When Ge2TeSe [Pm] is calculated with r²SCANh, the calculated least direct gap is 1.40 eV, the calculated band gap with spin-orbit coupling is 0.58 eV, the density is 5.23 g/cm³ and the energy above competing phases is 83 meV/atom. We ran r²SCAN on a rhombohedral La$_2$Rh$_3$Ga(10$\bar{1}$4) slab [No. 166] and found that its surface energy is 1.29 J/m². When zinc at an interstitial site in orthorhombic TiIrO$_4$ [No. 65] is calculated with r²SCAN (remark: with the framework broken), the binding energy of one added Zn atom is -0.26 eV. We ran r²SCAN on a triclinic Hf$_7$TiO$_{16}$(11$\bar{3}$) slab [No. 2] and found that its surface energy is 1.21 J/m². We ran r²SCAN on monoclinic MgNb$_{18}$Ga$_{11}$ [No. 5] and found that its bulk modulus is 172 GPa. We ran HSE on TlPt2Se3 [P-3m1] and found that its calculated band gap is 0.53 eV. When a tetragonal Ti$_3$Nb$_2$(107) slab [No. 139] is calculated with r²SCAN+rVV10, the work function is 4.08 eV. We ran r²SCAN on a tetragonal TiTe$_4$(111) slab [No. 124] and found that its surface energy is 0.22 J/m². We ran PBEsol ΔSCF, scaled to measurement on calcite CaCO3 [R-3c] and found that its estimated energy of Ce³⁺'s lowest 4f-5d absorption is 3.83 eV. We ran r²SCAN on an orthorhombic Ho$_5$Os$_2$Te$_2$(041) slab [No. 63] and found that its surface energy is 0.77 J/m². We ran HSE on trigonal HgMnTeO$_6$ [No. 149] and found that its calculated band gap is 3.04 eV. We ran r²SCAN on monoclinic IrWO$_6$ [No. 14] and found that its elongation of the equilibrium shape is 1, its flatness of the equilibrium shape is 1.33, its share of the equilibrium shape on its main form of face is 44 %, its mean surface energy of the equilibrium shape is 0.706 J/m², its formation energy of a 5 nm particle is -1.325 eV per atom and its sphericity of the equilibrium shape is 0.87. When tetragonal Ho$_2$CdSb$_4$ [No. 115] is calculated with r²SCAN+rVV10, the density is 8.08 g/cm³, the energy above competing phases is 52 meV/atom and the states at Fermi level is 0.30 per eV per atom. We ran r²SCAN on the (001) surface of Ba2TiO4 [I4/mmm] and found that its surface energy is 0.43 J/m². When the (110) surface of MgCdTe2 [I-42d] is calculated with r²SCAN+rVV10, the surface energy is 0.42 J/m². When the (211) surface of Be2GeSiP4 [I-4] is calculated with r²SCAN, the surface energy is 1.28 J/m². When the (30-1) surface of ScTi2N2 [C2/m] is calculated with r²SCAN, the work function is 2.90 eV. We ran G₀W₀@r²SCAN, with the vacuum from r²SCAN on an orthorhombic ScInN$_2$(010) slab [No. 26] and found that its electron affinity by G0W0 at the most stable face is 3.68 eV and its ionisation energy by G0W0 at the most stable face is 6.46 eV. We ran r²SCAN on cubic ScWTc$_2$ [No. 225] and found that its density is 11.29 g/cm³, its energy above competing phases is 4 meV/atom, its cohesive energy is 6.37 eV/atom and its states at Fermi level is 0.93 per eV per atom. We ran r²SCAN on Ba5Si2N6 [P212121] and found that its magnetic moment is 0.00 μB per atom. We ran r²SCAN on K2NiF4-type Eu$_2$TiO$_4$ and found that its largest atomic moment is 6.57 μB, its magnetisation is 1.74 T, its size of the spin polarisation at Fermi level is 86 % and its lead of parallel spins over the best other order is 6 meV per magnetic atom. When orthorhombic GdPtZn$_2$ [No. 63] is calculated with r²SCAN, the bulk modulus is 97 GPa. When silicon at an interstitial site in cubic Rh$_{17}$S$_{15}$ [No. 221] is calculated with r²SCAN, the binding energy of one added Si atom is 1.65 eV, the volume that one added Si atom takes up is 9.6 Å³ and the change of the cell's net moment with one Si atom added is 0.00 μB. We ran r²SCAN+U on monoclinic GeMoO$_4$ [No. 12] and found that its shear modulus is 108 GPa and its Young's modulus is 282 GPa.